Q: What does TM give for B1 indium monophosphide?
A: The formation energy from the elements is -0.04 eV/atom.
In experiments on InP (F-43m), the formation enthalpy is -75 kJ/mol (298 K, thermochemical tables).

Task: estimate the DFT-PBEsol result for K2Bi2O5 (P1).
Answer: formation energy from the elements -1.27 eV/atom

Task: estimate the DFT (LDA) result for Ti₂TaAl₃ (P2/m) (remark: doubtful: it includes the strain energy of another functional's geometry).
Answer: formation energy from the elements -0.36 eV/atom

Task: estimate the DFT (LDA) result for hafnium digermanide (HfGe₂) (Fddd) (remark: doubtful: it includes the strain energy of another functional's geometry).
Answer: formation energy from the elements -0.54 eV/atom

Task: estimate the DFT-r2SCAN result for CaIrGaZn (R3m).
Answer: formation energy from the elements -0.46 eV/atom

Task: estimate the MACE-MPA-0 (machine-learned potential) result for MgPdCuSi (F4̄3m).
Answer: formation energy from the elements -0.35 eV/atom

Q: What does DFT-PBEsol give for ScAl₄As₅ (I4̄)?
A: The formation energy from the elements is -0.48 eV/atom.

Q: What does TM give for NiCuIn (F4̄3m)?
A: The formation energy from the elements is 0.19 eV/atom.

Q: What does DFT-r2SCAN give for Ca2HfNbN4 (P2/m)?
A: The formation energy from the elements is -1.59 eV/atom.

Q: What does rSCAN give for KLiO (F4̄3m)?
A: The formation energy from the elements is -1.14 eV/atom.

Q: What does DFT (LDA) give for Ba6SnS8 (Fm-3m) (remark: doubtful: it includes the strain energy of another functional's geometry)?
A: The formation energy from the elements is -1.83 eV/atom.

Q: What does SevenNet-0 (machine-learned potential) give for Rb2TeO2F4 (I4/m)?
A: The formation energy from the elements is -2.07 eV/atom.

Q: What does DFT-HSE06 give for Ta₂Ti₅ (I4/mmm)?
A: The formation energy from the elements is 0.15 eV/atom.

Q: What does vdW-DF2 give for HfZrTa₂V₄Ge₄ (I4mm) (remark: doubtful: it includes the strain energy of another functional's geometry)?
A: The formation energy from the elements is -0.23 eV/atom.

Q: What does optB88-vdW give for Hf2Rh (P-3m1)?
A: The formation energy from the elements is -0.44 eV/atom.
Experimentally, Hf2Rh (Fd-3m) has a formation enthalpy of -201 kJ/mol (give or take 0.016).

Task: estimate the DFT-r2SCAN result for SrAgO₂ (C2/m).
Answer: formation energy from the elements -1.65 eV/atom